First-principles data

PbMgS2 (space group P3m1) by mBJ → calculated lowest direct bandgap 2.446 eV
Ag3KSe2 (space group No. 12), +3% biaxial strain in the (010) plane by B3LYP → calculated lowest direct bandgap 1.105 eV
ZrHfO3Te, two-dimensional (2D) nanosheet by PBE → calculated lowest direct bandgap 1.329 eV
Mg3ZnO4 (space group Cmmm), +1.5% uniaxial strain along [100], other dimensions held by HSE06@PBE → calculated lowest direct bandgap 4.923 eV
LiH2N (space group No. 138) by PBE+D3 → calculated lowest direct bandgap 3.506 eV
GaInS2 (space group No. 160), on the lattice of InGaSe2 by LDA → calculated lowest direct bandgap 0.373 eV
PbF4, two-dimensional (2D) nanosheet by PBE0 → calculated lowest direct bandgap 5.615 eV
MoS2, sheet, -0.8% biaxial strain in its plane by HSE06 → calculated lowest direct bandgap 2.435 eV
Cd2SeTe (space group No. 160) by HSE06@PBE → calculated lowest direct bandgap 0.799 eV
WSSe (space group No. 164) by r2SCAN+SOC → calculated lowest direct bandgap 1.639 eV [observed: WSSe (alloy, P63/mmc): optical gap 1.77 eV (1 layer, micro-photoluminescence peak)]
Cs4BaBr6 (space group R-3c), +3.6% uniaxial strain along [11-20] by HSE06@PBE → calculated lowest direct bandgap 5.316 eV
wurtzite MgTe (space group No. 186), at 3 GPa by GW (G0W0@LDA) → calculated lowest direct bandgap 3.799 eV [observed: MgTe (β, wurtzite, P63mc) at ambient pressure: band gap 3.49 eV (direct)]
TaAlO4 (space group No. 36), at 5 GPa by PBEsol → calculated lowest direct bandgap 3.058 eV
Bi2Sb2Se3Te3 (space group Pm), +3% shear strain between [100] and [010] by PBE+D3(BJ) → calculated lowest direct bandgap 0.198 eV
orthorhombic ZnSiN2 (space group Pna21), +3% uniaxial strain along [010] by HSE06@PBE → calculated lowest direct bandgap 4.767 eV
ZnCdSi2S6 (space group No. 146), +1.12% shear strain between [11-20] and [1-100] by PBEsol → calculated lowest direct bandgap 1.483 eV
Pb2Na2Cl3I3 (space group No. 115), at 0.5 GPa by PBE0@PBE → calculated lowest direct bandgap 3.591 eV
Ca6Sb3Br2Cl (space group P31m) by PBE0@PBE → calculated lowest direct bandgap 2.714 eV
MoWO6 (space group No. 4), +2.4% biaxial strain in the (001) plane, other dimensions held by r²SCAN → calculated lowest direct bandgap 1.451 eV
Li3SbO4 (space group No. 31) by PBE+U → calculated lowest direct bandgap 2.755 eV
MgGaAlO4 (space group Imma) by SCAN → calculated lowest direct bandgap 4.612 eV
Zn5Mg3S7Se (space group No. 156), +1% biaxial strain in the (11-20) plane by HSE06@PBE → calculated lowest direct bandgap 2.703 eV
Al2ScYO6 (space group No. 164), +1.2% biaxial strain in the (10-10) plane by r²SCAN → calculated lowest direct bandgap 4.887 eV
CdCN2 (space group No. 166) by HSE06@PBE → calculated lowest direct bandgap 3.566 eV